hexagonal Ge$_6$Nb$_7$Ti$_3$ (P$\bar{6}$2m, No. 189) was studied in DFT-r2SCAN (remark: the magnetic order is undecided), where its largest site-resolved magnetic moment equals 0.35 μ_B, its magnetization equals 0.10 T, its modulus of the electron spin polarization P(E$_F$) equals 10 % and its energy change from FM to the most stable non-FM ordering equals 1 meV per magnetic atom. Within r2SCAN+rVV10, CePdP (P63/mmc) is found to have a largest site-resolved magnetic moment of 0.97 μ_B, a magnetization of 0.00 T, a modulus of the electron spin polarization P(E$_F$) of 0.0 % and an energy change from FM to the most stable non-FM ordering of -3 meV per magnetic atom. Gd2Os2I (P-6m2, No. 187) was studied in DFT-r2SCAN (remark: the magnetic order is undecided), where its largest site-resolved magnetic moment equals 7.18 μ_B, its magnetization equals 1.30 T, its modulus of the electron spin polarization P(E$_F$) equals 28 % and its energy change from FM to the most stable non-FM ordering equals 4 meV per magnetic atom. tetragonal EuNi$_2$Si$_2$ (I4/mmm, No. 139) was studied in DFT-r2SCAN, where its largest site-resolved magnetic moment equals 6.65 μ_B, its magnetization equals 0.00 T, its modulus of the electron spin polarization P(E$_F$) equals 0.0 % and its energy change from FM to the most stable non-FM ordering equals -25 meV per magnetic atom. tetragonal Au$_4$Mn (I4/m, No. 87) was studied in DFT-r2SCAN, where its largest site-resolved magnetic moment equals 4.29 μ_B, its magnetization equals 0.60 T and its modulus of the electron spin polarization P(E$_F$) equals 5 %. When Au4Mn (I4/m) is measured, the ordered moment is 4.15 μB (for Mn) and the net moment is 0.82 μB/atom (at 4 K, by SQUID magnetometry, on a polycrystal). Within r2SCAN+U, LiNbO3-type lead nickelate is found to have a largest site-resolved magnetic moment of 1.67 μ_B, a magnetization of 0.00 T and an energy change from FM to the most stable non-FM ordering of -45 meV per magnetic atom. Within DFT-r2SCAN, triclinic AuO$_{16}$Pt$_7$ (P$\bar{1}$, No. 2) is found to have a largest site-resolved magnetic moment of 0.30 μ_B, a magnetization of 0.00 T and an energy change from FM to the most stable non-FM ordering of -2 meV per magnetic atom. PaOI2 (R3m) was studied in r2SCAN+rVV10 (remark: the magnetic order is undecided), where its largest site-resolved magnetic moment equals 0.64 μ_B, its magnetization equals 0.11 T and its energy change from FM to the most stable non-FM ordering equals 0.0 meV per magnetic atom.